First-principles data

Calculations on Au1 Pd2 Si4 in No. 166 with r2SCAN meta-GGA yield a theoretical band gap of 0.00 eV.

With HISS, we obtain for the (110) C2 Hf1 N3 Ti4 surface in No. 107 (8.6 Å film) a work function φ of 2.86 eV.

Calculations on a Bi-for-Te substitution (Bi_{Te}) (site 3 of 8) in Hf1 Pt1 Te8 Zr2 in No. 156 (1 in 32) with optB86b-vdW (remark: doubtful: it includes the strain energy of another functional's geometry) yield an energy of substitution of 1.47 eV.

With HISS, we obtain for the (111) Ga1 Ti3 surface in No. 221 (11.5 Å film) a work function φ of 4.31 eV.

Calculations on a neutral Nb antisite on the Mo site (Nb_{Mo}) in Mo1 Nb1 S6 W1 in No. 156 (36-atom cell, from the pure elements) with r²SCAN+SOC (remark: doubtful: it includes the strain energy of another functional's geometry) yield a formation energy E_f of -0.69 eV.

Calculations on a 2D form of Ga2 Mg2 S2 Se3 with r2SCAN meta-GGA yield a theoretical maximum bandgap in the neighbourhood of the Fermi energy of 1.331 eV and a theoretical energy separation between the highest filled and lowest empty states of 1.331 eV.

Calculations on Cu1 Sb1 Se1 Te1 in No. 12 with rev-vdW-DF2 yield a volume per atom of 25.9 A^3/atom.

Calculations on a neutral Sn-on-Si antisite in Zr5Sn3Si in P63/mcm (36-atom cell) with GGA-PBEsol yield a mean density of states in a window of roughly ±0.4 eV centred on E_F of 0.582 states/eV per atom.

With DFT-LDA, we obtain for the (001) surface of TiTa in P4/nmm (19.3 Å film) a mean density of states in a window of roughly ±0.2 eV centred on E_F of 1.711 states/eV per atom.

Calculations on a neutral Ti vacancy in Ti6PdSn in Pm-3 (32-atom cell) with HSE06 hybrid DFT yield a mean density of states in a window of roughly ±0.4 eV centred on E_F of 0.753 states/eV per atom.

With r2SCAN meta-GGA, we obtain for NaCl-type PuBi (remark: not the ground state) a formation enthalpy of -0.79 eV/atom. When it is measured, the formation enthalpy is -117 kJ/mol (298 K).

With WC, we obtain for the (010) Ge1 In1 Te3 surface in No. 11 (4.2 Å film) (remark: doubtful: it includes the strain energy of another functional's geometry) a γ_surf of 0.33 J/m2.

Calculations on a Bi-for-Pb substitution (Bi_{Pb}) (site 1 of 2) in Mg2 Pb3 S5 in No. 12 (1 in 12) with PBEsol+D3(BJ) (remark: doubtful) yield a total spin magnetic moment of the cell of 0.363 μB and a largest atomic spin magnetic moment of 0.043 μB.

Calculations on the (11-20) In1 Mg2 N1 surface in No. 166 (8.0 Å film) with PET-OMat-S (machine-learned potential) yield a γ_surf of 1.07 J/m2.

With HSE06 hybrid DFT, we obtain for a 2D form of As2 F12 Mn1 in No. 2 (1 layer) (remark: doubtful: it includes the strain energy of another functional's geometry) a formation enthalpy of -2.35 eV/atom.

With HSE06 hybrid DFT, we obtain for the (11-20) Hf1 N2 Zn1 surface in No. 156 (6.5 Å film) a theoretical minimum direct energy gap of 3.071 eV.

Calculations on Ag1 Ga1 O2 in No. 33 with r2SCAN meta-GGA yield a unit-cell parameter a of 5.518 Å, a b-axis length of 7.161 Å and a unit-cell parameter c of 5.518 Å. Experiment gives it a = 5.562, b = 7.147, c = 5.469 Å (synchrotron powder XRD, on the paper's own axes).

With HSE06 hybrid DFT, we obtain for the (101) surface of Y8Al in I4/mmm (8.7 Å film) a theoretical band gap of 0.00 eV.

Calculations on a P-for-Sb substitution (P_{Sb}) (next to 4 In) in Al1 As2 In3 Sb2 in No. 25 (1 in 8) with r2SCAN meta-GGA yield a unit-cell parameter a of 4.362 Å, a b-axis length of 4.389 Å, a unit-cell parameter c of 12.37 Å, an average nearest-neighbor distance at the 4-coordinate dopant site of 2.583 Å and a volumetric strain based on volume per atom of -1.972 %.

With MACE-MPA-0 (machine-learned potential), we obtain for O substituting for P (next to 3 Al and 1 In) in InAl3P2As2 in Cm (1 in 8) an energy of substitution of -2.20 eV.

Calculations on a neutral Sb antisite on the Sc site (Sb_{Sc}) in Ge1 Sb2 Sc2 Te7 in No. 164 (36-atom cell, from the pure elements) with r²SCAN+rVV10 yield a formation energy E_f of 2.88 eV.

Calculations on a Cd-for-In substitution (Cd_{In}) in TlSe-type InGaTe2 in No. 140 (1 in 8) with optB86b-vdW (remark: doubtful: it includes the strain energy of another functional's geometry) yield an energy of substitution of 0.51 eV.

Calculations on Mn2 Na3 O6 Sb1 in No. 12 with HSEsol yield a theoretical maximum bandgap in the neighbourhood of the Fermi energy of 2.646 eV, a theoretical energy separation between the highest filled and lowest empty states of 2.646 eV and a largest atomic spin magnetic moment of 4.429 μB.

With rVV10, we obtain for Si2Te2I in P-1 a theoretical band gap of 1.04 eV.